NiAs-type aluminum arsenide in P63/mmc by GFN1-xTB (tight binding) (remark: doubtful: it relaxed to a cell whose proportions differ from the given one's by over 8%) -> incompressibility 85 GPa; vs expt.: bulk modulus = 73 GPa (NiAs type, high-pressure phase, extrapolated to zero pressure, EDXD)
trigonal PtAgB in P-3m1, 4 + 4 superlattice by GGA-PBEsol -> volume per atom 13.0 Å^3/atom
orthorhombic ordered ZnTe0.25S0.25Se0.5 in P2221, 2 + 2 superlattice by HSE -> E_form -0.79 eV atom⁻¹
trigonal Ba3STe2 in P-3m1 by r²SCAN -> E_form -2.20 eV atom⁻¹
orthorhombic Ru2Ge in Pnma by GGA-PBEsol -> S-wave velocity of the polycrystalline material 3.007 km/s, elastic Debye temperature θD 420.7 K
tetragonal Al2ZnV in I-4m2 by PET-OMAD-S (machine-learned potential) -> volume per atom 14.1 Å^3/atom
monoclinic U2SOTe2 in P21/m, 2 + 2 superlattice by r²SCAN (remark: doubtful: the cell isn't fully relaxed) -> E_form -1.92 eV atom⁻¹
monoclinic ordered CdTe0.5S0.5Se2 in C2/m, 2 + 2 superlattice by LDA -> E_form -0.17 eV atom⁻¹
rock-salt cadmium oxide by r2SCAN+D4 -> median energy of optical transitions 5.802 eV
orthorhombic InPdNb4 in Cmmm by SCAN -> density of states N(E) averaged over approximately EF ± 0.4 eV 0.679 states/eV per atom
isoferroplatinum (Pt3Fe) by RPA@PBEsol (remark: not the ground state; doubtful: it includes the strain energy of another functional's geometry) -> E_form -0.30 eV atom⁻¹; vs expt.: formation enthalpy = -82.78 kJ/mol (high-temperature direct synthesis calorimetry)
triclinic ordered CsTe0.5Se0.5S2 in P1 by PET-OMAD-S (machine-learned potential) -> E_form -0.57 eV atom⁻¹
rhombohedral ordered Ba0.5Sr0.5Ni3 in R-3m, 2 + 2 superlattice by MS-PBEl (remark: doubtful: it includes the strain energy of another functional's geometry) -> E_form 0.05 eV atom⁻¹
tetragonal NiPt3Fe2 in P4/mmm by r²SCAN -> theoretical band gap 0.00 eV
rhombohedral ordered CuSi0.5Ge0.5AsTe in R3m, 1 + 1 superlattice by PET-OMat-S (machine-learned potential) -> E_form -0.02 eV atom⁻¹
trigonal ordered Ta0.5Nb0.5Ir3 in P-3m1, 2 + 2 superlattice by PBEsol+DMFT -> maximum dynamically screened moment of a d shell in the paramagnetic state 0.000 μ_B, maximum instantaneous local moment of a d shell 1.700 μ_B, quasiparticle mass renormalization 1.004
orthorhombic Ga2RuNiSc2 in Pmma, 1 + 1 superlattice by r2SCAN+rVV10 -> density of states N(E) averaged over approximately EF ± 0.4 eV 0.722 states/eV per atom
trigonal In2PdCuAu6 in P3m1, 1 + 1 superlattice by PET-OMat-S (machine-learned potential) -> E_form -0.07 eV atom⁻¹
BaSrCaMg in P4mm, 1 + 1 superlattice by GGA-PBEsol -> theoretical band gap 0.00 eV
Ag2Sb2TeSe in P21/c, 2 + 2 superlattice by GGA-PBEsol -> E_form -0.01 eV atom⁻¹
trigonal ordered LiLuPdSi0.5Ge0.5 in P3m1, 3 + 3 superlattice by GGA-PBEsol -> electron effective mass m* 0.36 mₑ
monoclinic Mo2NbZrSiGe in Pm, 1 + 1 superlattice by GGA-PBEsol -> E_form -0.58 eV atom⁻¹
WRe4Al in F-43m by r²SCAN -> lattice parameter a 7.229 Å, ρ 16.80 g/cc, average nearest-neighbor distance ⟨dNN⟩ 2.691 Å, average bond length from Re to its 6 closest atoms 2.556 Å
monoclinic Y8ON in C2, 1 + 1 superlattice by r²SCAN -> density of states N(E) averaged over approximately EF ± 0.4 eV 1.255 states/eV per atom
MgHfZr in P2/m, 1 + 1 superlattice by HSE03 -> theoretical band gap 0.00 eV
monoclinic NbHfSi2C4 in Pm, 1 + 1 superlattice by PET-MAD-S 1.6 (machine-learned potential) -> elastic Debye temperature θD 512.3 K
orthorhombic ordered Ta0.5Nb0.5RuCoPt in Pmmm, 1 + 1 superlattice by r²SCAN -> theoretical band gap 0.00 eV
trigonal Sn2Ti4CP in P-3m1, 1 + 1 superlattice by r²SCAN -> volume per atom 16.4 Å^3/atom
tetragonal ordered PdAl0.5Ga0.5 in P4/mmm, 2 + 2 superlattice by r²SCAN -> ρ 8.943 g/cc, average nearest-neighbor distance ⟨dNN⟩ 2.643 Å, lattice parameter a 3.060 Å, lattice parameter c 12.28 Å, average bond length from Al to its 8 closest atoms 2.637 Å, average bond length from Ga to its 8 closest atoms 2.669 Å
trigonal ordered Al0.5Ga0.5N in P3m1, 3 + 3 superlattice by LDA -> hole effective mass mh* harmonically averaged over directions 0.692 mₑ
WNbSe2S2 in P-6m2, 2 + 2 superlattice by r2SCAN+D3(BJ) -> volume per atom 19.9 Å^3/atom
trigonal Cu4YLaLi2P4 in P-3m1, 2 + 2 superlattice by AM05 -> volume per atom 15.0 Å^3/atom